{"formula": "ZnCoSe2", "sg": "P-4m2", "xc": "rVV10", "remark": "not the ground state", "net spin moment [μB/atom]": 0.64}
{"formula": "SrCu2PbSb2", "sg": "P-3m1", "xc": "r2SCAN+SOC", "electronic DOS in a window of about ±0.2 eV centered on the Fermi energy [states/eV per atom]": 0.180}
{"formula": "CuCl2 (copper(II) chloride)", "case": "2D form, in-plane uniaxial ε = +1.2%, ⊥ shortest lattice translation", "xc": "r²SCAN", "in-plane transverse strain [%]": -0.090}
{"formula": "C4O2S4", "sg": "P21/c", "xc": "HSE06+D3", "unit-cell parameter a [Å]": 4.058, "b [Å]": 10.90, "c [Å]": 8.438, "calculated density [g cm⁻³]": 1.922, "mean nearest-neighbour (NN) spacing [Å]": 1.443, "cell angle beta (conventional cell) [degrees]": 105.3, "observed": "a = 3.932, b = 10.886, c = 8.3 Å (on the paper's own axes)"}
{"formula": "GaBPAs", "sg": "Pmm2", "xc": "WC", "heat of formation [eV atom⁻¹]": -0.08}
{"formula": "La4YZr3Bi2Sb2", "sg": "C2", "xc": "PBEsol", "heat of formation [eV atom⁻¹]": -0.74}
{"formula": "Ba2GeS3", "sg": "C2/c", "xc": "PBEsol", "V/N [Å³ per atom]": 28.3}
{"formula": "Mo2IrCo2Pt3", "sg": "Pmm2", "xc": "optB86b-vdW", "electronic DOS in a window of about ±0.2 eV centered on the Fermi energy [states/eV per atom]": 1.081, "spin polarisation of the electronic states near the Fermi level [%]": -11.41, "largest atomic spin magnetic moment [μ_B]": 1.608}